First-principles data

cubic VCo3Te4 (P-43m) was studied in LDA (remark: without LO-TO splitting), where its highest phonon wavenumber at q = 0 (without LO–TO splitting) equals 294 cm-1.
Within PET-OMAD-S+D3(BJ) (machine-learned potential), 2H-stannic sulfide (P-3m1) (+2.25% shear deformation between [0001] and [11-20]) (remark: doubtful: it relaxed to a cell whose proportions differ from the given one's by over 8%; without LO-TO splitting) is found to have a highest phonon wavenumber at q = 0 (without LO–TO splitting) of 334 cm-1. As measured, unstrained SnS2 (P-3m1) has a highest zone-centre phonon of 339 cm⁻¹ (single crystal, room-temperature far-infrared reflectivity).
Within PBEsol, rhombohedral La2Cu (R-3m) (remark: without LO-TO splitting) is found to have a highest phonon wavenumber at q = 0 (without LO–TO splitting) of 137 cm-1.
monoclinic Ti2TaNbCu8 (C2/m) (biaxial ε∥ = -2%, (010) plane) was studied in PET-OMAD-S (machine-learned potential) (remark: without LO-TO splitting), where its highest phonon wavenumber at q = 0 (without LO–TO splitting) equals 302 cm-1.
monoclinic Sn3Se2Te (P21/m) was studied in MACE-MPA-0 (machine-learned potential) (remark: without LO-TO splitting), where its highest phonon wavenumber at q = 0 (without LO–TO splitting) equals 151 cm-1.
tetragonal Ti2FeCoAl8 (I4/mmm) (fixed Mn2FeCoAl8 cell) was studied in PET-OMat-S (machine-learned potential) (remark: without LO-TO splitting), where its highest phonon wavenumber at q = 0 (without LO–TO splitting) equals 475 cm-1.
hexagonal Ca2LaSi6 (P6/mmm) was studied in PET-OMat-S (machine-learned potential) (remark: without LO-TO splitting), where its highest phonon wavenumber at q = 0 (without LO–TO splitting) equals 386 cm-1.
Within PBEsol, triclinic AgGaCl3Br (P1) (remark: without LO-TO splitting) is found to have a highest phonon wavenumber at q = 0 (without LO–TO splitting) of 353 cm-1.
Within SevenNet-0 (machine-learned potential), Pb2SnSe2Te (P-3m1) (+4.5% biaxial strain in the (10-10) plane) (remark: without LO-TO splitting) is found to have a highest phonon wavenumber at q = 0 (without LO–TO splitting) of 133 cm-1.
MgCd2S2Te (P3m1) was studied in r2SCAN (remark: without LO-TO splitting), where its highest phonon wavenumber at q = 0 (without LO–TO splitting) equals 303 cm-1.
orthorhombic SnGeSi4 (Imm2) was studied in PET-OMAD-S (machine-learned potential) (remark: without LO-TO splitting), where its highest phonon wavenumber at q = 0 (without LO–TO splitting) equals 457 cm-1.
Within PBEsol, Cs4Na2Li2TeSe3 (Fmm2) (remark: without LO-TO splitting) is found to have a highest phonon wavenumber at q = 0 (without LO–TO splitting) of 284 cm-1.
Within r2SCAN, cubic PbZn3Se4 (P-43m) (remark: without LO-TO splitting) is found to have a highest phonon wavenumber at q = 0 (without LO–TO splitting) of 184 cm-1.
ScIn2AlN4 (Amm2) (at 8 GPa) was studied in PBEsol (remark: without LO-TO splitting), where its highest phonon wavenumber at q = 0 (without LO–TO splitting) equals 683 cm-1.
cubic perovskite strontium ferrate(IV) (Pm-3m) (uniaxial strain ∥ [001]: +4.5%, transverse dimensions constant) was studied in PBEsol (remark: without LO-TO splitting), where its highest phonon wavenumber at q = 0 (without LO–TO splitting) equals 515 cm-1. In the lab, unstrained SrFeO3 (cubic perovskite, Pm-3m) shows a highest zone-centre phonon of 559 cm⁻¹ (300 K, far-infrared ellipsometry).
Within HSE06, LaYGaAl (Amm2) (remark: without LO-TO splitting) is found to have a highest phonon wavenumber at q = 0 (without LO–TO splitting) of 274 cm-1.
rhombohedral AuAgCl6 (R-3) (biaxial ε∥ = -1.5%, (0001) plane) was studied in PBEsol+D3(BJ)-ATM (remark: without LO-TO splitting), where its highest phonon wavenumber at q = 0 (without LO–TO splitting) equals 316 cm-1.
monoclinic Cs2Zn2SnTe4 (C2/m) was studied in PET-OMAD-S (machine-learned potential) (remark: without LO-TO splitting), where its highest phonon wavenumber at q = 0 (without LO–TO splitting) equals 193 cm-1.
Within LDA, SnBr2I2 (C2/c) (at 4.5 GPa) (remark: without LO-TO splitting) is found to have a highest phonon wavenumber at q = 0 (without LO–TO splitting) of 256 cm-1.
Within PBEsol, cubic Hf2RuCu (Fm-3m) (remark: without LO-TO splitting) is found to have a highest phonon wavenumber at q = 0 (without LO–TO splitting) of 162 cm-1.
TaRhAl (Imma) was studied in HSE06 (remark: without LO-TO splitting), where its highest phonon wavenumber at q = 0 (without LO–TO splitting) equals 512 cm-1.
Within r2SCAN, zinc-blende AlP (F-43m) (+1.5% biaxial strain in the (111) plane) (remark: without LO-TO splitting) is found to have a highest phonon wavenumber at q = 0 (without LO–TO splitting) of 433 cm-1. As measured, unstrained AlP (F-43m) has a zone-centre TO phonon of 13.2 THz, or 440.3 cm⁻¹.
Rb2PtSe2 (Immm) (+2.4% biaxial strain in the (100) plane) was studied in HSE06 (remark: without LO-TO splitting), where its highest phonon wavenumber at q = 0 (without LO–TO splitting) equals 217 cm-1.
YZrLi2 (Fm-3m) was studied in SevenNet-l3i5 (machine-learned potential) (remark: without LO-TO splitting), where its highest phonon wavenumber at q = 0 (without LO–TO splitting) equals 339 cm-1.
Within PBEsol, rhombohedral MgHg2ZnSe4 (R3m) (remark: without LO-TO splitting) is found to have a highest phonon wavenumber at q = 0 (without LO–TO splitting) of 289 cm-1.
monoclinic Sc2SSe2 (C2/m) was studied in PBEsol (remark: without LO-TO splitting), where its highest phonon wavenumber at q = 0 (without LO–TO splitting) equals 319 cm-1.
Within r2SCAN, BAl4As4Sb (I-4m2) (remark: without LO-TO splitting) is found to have a highest phonon wavenumber at q = 0 (without LO–TO splitting) of 562 cm-1.
Within BEEF-vdW, rhombohedral zirconium(IV) telluride (ZrTe2) (R-3m) (biaxial ε∥ = +0.5%, (0001) plane) (remark: without LO-TO splitting) is found to have a highest phonon wavenumber at q = 0 (without LO–TO splitting) of 201 cm-1.
tetragonal Mg3Y2Lu (P4/mmm) was studied in MACE-MPA-0 (machine-learned potential) (remark: without LO-TO splitting), where its highest phonon wavenumber at q = 0 (without LO–TO splitting) equals 205 cm-1.
Within PET-OMAD-S (machine-learned potential), cubic La3GaO (Pm-3m) (remark: without LO-TO splitting) is found to have a highest phonon wavenumber at q = 0 (without LO–TO splitting) of 322 cm-1.
Within Stillinger-Weber (force field), Cd3Hg2Zn3S8 (P3m1) (-3% biaxial strain in the (0001) plane) (remark: without LO-TO splitting) is found to have a highest phonon wavenumber at q = 0 (without LO–TO splitting) of 461 cm-1.
Within HSE06, TaAu (Cmme) (at 5 GPa) (remark: without LO-TO splitting) is found to have a highest phonon wavenumber at q = 0 (without LO–TO splitting) of 196 cm-1.